DFT results

r2SCAN+rVV10 run on ordered Sb2Te0.5Se2.5 [R-3m] finished: V/N = 28.1 Å3/atom
r2SCAN run on CdBi2O [P2/m] finished: V/N = 24.4 Å3/atom
r2SCAN run on Sr9Pb3Cu6Sn6Sb2Se32 [R3] finished: V/N = 28.0 Å3/atom
r2SCAN run on Na4Ca4Mn8Sn3Sb5 [P4mm] finished: V/N = 24.7 Å3/atom
r2SCAN+rVV10 run on Bi12PtIr15Sb5S15 [R3] finished: V/N = 19.5 Å3/atom
r2SCAN+rVV10 run on silver metaniobate [R3c] finished: V/N = 12.1 Å3/atom [lab value: AgNbO3 (Pbcm): volume 12.15 Å³/atom (292 K, diffraction)]
r2SCAN run on TaIr3B4 [P63/m] finished: V/N = 10.7 Å3/atom
r2SCAN+rVV10 run on β-mercury diiodate finished: V/N = 14.7 Å3/atom [lab value: volume 15.72 Å³/atom (diffraction)]
r2SCAN run on antiperovskite Ca3SnO finished: V/N = 22.3 Å3/atom [lab value: volume 22.59 Å³/atom (diffraction)]
r2SCAN+rVV10 run on Cs2SnTe4 [C2] finished: V/N = 47.5 Å3/atom
r2SCAN run on Y2Ti3O9 [P212121] finished: V/N = 11.7 Å3/atom
r2SCAN+U run on FeAl2(PO4)3 [P-1] finished: V/N = 10.7 Å3/atom